Simulation summary

Calculations on the (010) surface of orthorhombic silver nickel gallium fluoride (AgNi$_2$GaF$_8$) in Cmmm (10.1 Å film) with HISS yield a theoretical band gap of 4.4 eV. With HSE06, we obtain for the (001) surface of Ca4Sn2N in I41/amd (7.2 Å film) a theoretical band gap of 0.0 eV. With sX-LDA, we obtain for a (010) film of HgGa2Se2 (about 9 Å thick ({11-20} on the underlying hexagonal axes), with S for the outermost Se) a theoretical band gap of 0.9 eV. With HSE06@PBE, we obtain for the (001) surface of monoclinic ZrO2 in P21/c (5.2 Å film) a theoretical band gap of 5.9 eV. In experiments on bulk ZrO2 (P21/c), the band gap is 5.5 eV. With r²SCAN+rVV10, we obtain for the (010) surface of orthorhombic platinum nickel phosphide (Pt$_6$Ni$_5$P) in Immm (10.4 Å film) a theoretical band gap of 0.0 eV. With PBEsol, we obtain for the (111) surface of cubic hafnium cobalt boride (Hf$_2$Co$_6$B) in Fm$\bar{3}$m (4.3 Å film) a theoretical band gap of 0.0 eV. With PBEsol+DMFT, we obtain for a tetragonal Nb-Ni compound NbNi(110) slab in P4/mmm (5.7 Å film) a theoretical band gap of 0.0 eV. With r2SCAN, we obtain for Zr12Al5InN6 in P-62m a theoretical band gap of 0.0 eV. Calculations on the (010) surface of monoclinic strontium antimonide (SrSb$_2$) in P2$_1$/m (13.0 Å film) with HSE06 yield a theoretical band gap of 0.0 eV. With PBEsol+DMFT, we obtain for the (111) surface of cubic manganese rhodium boride (Mn$_2$Rh$_6$B) in Fm$\bar{3}$m (8.9 Å film) a theoretical band gap of 0.0 eV. With HSE12, we obtain for the (100) surface of monoclinic potassium samarium palladium oxide (KSmPdO$_3$) in C2/m (6.3 Å film) a theoretical band gap of 3.0 eV. With HSE03, we obtain for a tetragonal Al$_2$SeSi(110) slab in I$\bar{4}$2d (8.0 Å film) a theoretical band gap of 1.2 eV. With r²SCAN+rVV10, we obtain for an orthorhombic BrF$_3$PdRb$_2$(110) slab in Amm2 (9.0 Å film) (remark: doubtful: the cells may differ in a second way, such as a distortion that only some of them made, so their differences needn't come from the stated change) a theoretical band gap of 1.6 eV. With PBEsol, we obtain for the (10-10) surface of Ti3MoAl2 in P-3m1 (3.9 Å film) a theoretical band gap of 0.0 eV. With HSE06, we obtain for the (010) surface of Pt5NiGeSi2 in Amm2 (5.8 Å film) a theoretical band gap of 0.0 eV. With HSE06, we obtain for a tetragonal Nb-Rh-Co compound Nb$_2$RhCo$_2$(100) slab in P4/mbm (6.7 Å film) a theoretical band gap of 0.0 eV. Calculations on a sheet of NbPo2H in R3m (2 layers) with HISS yield a theoretical band gap of 1.4 eV. With HSE06, we obtain for the (100) surface of tetragonal rubidium manganese selenide (RbMnSe$_2$) in I$\bar{4}$m2 (5.9 Å film) a theoretical band gap of 0.0 eV. Calculations on a tetragonal ordered In$_{0.2}$Al$_{0.8}$P(100) slab in I$\bar{4}$ (4.4 Å film) with HISS yield a theoretical band gap of 1.7 eV. With PBEsol, we obtain for a rhombohedral BiPSc$_2$(11$\bar{2}$0) slab in R$\bar{3}$m (3.8 Å film) a theoretical band gap of 0.5 eV. Calculations on a tetragonal Au-Zn-Ga compound AuZn$_4$Ga(110) slab in P4/mmm (7.3 Å film) with HSE06 yield a theoretical band gap of 0.0 eV. With vdW-DF-cx, we obtain for a D022 Al$_3$Nb(100) slab (3.8 Å film) a theoretical band gap of 0.0 eV. Experimentally, bulk Al3Nb (tI8 (Al3Ti type), I4/mmm) has a band gap of 0 eV (a metal, no gap). Calculations on orthorhombic scandium titanium nitride (ScTi$_2$N$_2$) in Immm with HSE06 yield a theoretical band gap of 0.0 eV. Calculations on the (11-20) surface of Pb4SnS4Te in R3m (4.2 Å film) with r2SCAN yield a theoretical band gap of 1.6 eV. Calculations on monoclinic Ca-Cu-Ga compound Ca$_2$Cu$_2$Ga in C2/c with HSE12s yield a theoretical band gap of 0.0 eV. Calculations on cubic La-Ce-Ni-Bi compound LaCe$_3$Ni$_4$Bi$_4$ in P$\bar{4}$3m with PBEsol yield a theoretical band gap of 0.0 eV. With PBEsol+DMFT, we obtain for HfTi6Sn4 in R-3m a theoretical band gap of 0.0 eV. With PBEsol, we obtain for WPt5 in Cmmm a theoretical band gap of 0.0 eV. With r2SCAN, we obtain for tetragonal ordered In$_{0.2}$Al$_{0.8}$Sb in I$\bar{4}$m2 a theoretical band gap of 1.4 eV. Calculations on the (100) surface of MnGa3 in P42/mnm (6.2 Å film) with HSE06 yield a theoretical band gap of 0.0 eV. With HSE06, we obtain for the (100) surface of tetragonal calcium iridium platinum silicide (CaIrPtSi$_2$) in P4/nmm (6.1 Å film) a theoretical band gap of 0.0 eV. Calculations on a monoclinic Ge$_3$Se$_2$Te(010) slab in P2$_1$/m (10.1 Å film) with r2SCAN yield a theoretical band gap of 0.5 eV.